At the rev-vdW-DF2 level, TlSnF3 in R3c shows a calculated band gap of 3.01 eV.
According to r²SCAN+rVV10, potassium gold telluride (KAuTe) in Cmcm, No. 63 has a density of 5.63 g/cm³, an energy above competing phases of 40 meV/atom and a cohesive energy of 3.10 eV/atom.
At the r²SCAN+rVV10 level, Rb2C6H in P-3m1, No. 164 shows a least plasma energy over polarisations of 0.87 eV, a share of sunlight that a flat surface absorbs of 49 %, a plasmonic quality −ε1/ε2 at 1064 nm of 2.91, a reflectance at 1064 nm of 69 %, a transmittance of daylight through a film 10 nm thick of 94 % and a contrast of the reflectance between polarisations at 1064 nm of 71 points.
According to r2SCAN, gold chromium sulfide (AuCrS4) in P2/m, No. 10 has a volume of 19.5 Å³ per atom.
According to r2SCAN, LiCa2AgP2 in Pnma has an energy of formation of -1.01 eV per atom.
According to r2SCAN, TeO2 in P41212, No. 92 has an electronic permittivity by r2SCAN of 4.20. Experiment gives TeO2 (P41212) an electronic permittivity of 5.38 (alpha, tetragonal paratellurite, single crystal, along c, 300 K, FT-IR reflectance).
At the r²SCAN+rVV10 level, intermetallic Cs2Hg3PbBi4 in P4mm, No. 99 shows a volume of 34.6 Å³ per atom.
At the PBEsol level, ε-NbN in P63/mmc, No. 194 shows a resistivity at 300 K of 17.1 μΩ cm. In the lab, NbN (fcc, Fm-3m) shows a resistivity of 78 μΩ cm.
At the r2SCAN level, cesium rubidium cobalt hydride (CsRbCoH5) in P21/m, No. 11 shows a volume of 17.1 Å³ per atom.
According to r²SCAN+rVV10, averaged at 300 K, Hg2CdSe2I2 in P-4m2, No. 115 has a mean hole mass of 0.83 mₑ.
According to r2SCAN, lanthanum gold antimonide (La3Au3Sb4) in I-43d, No. 220 has a volume of 26.6 Å³ per atom.
According to r²SCAN+rVV10, Lu2NiCO2 in Immm, No. 71 has a density of 9.26 g/cm³, an energy above competing phases of 225 meV/atom and a cohesive energy of 6.72 eV/atom.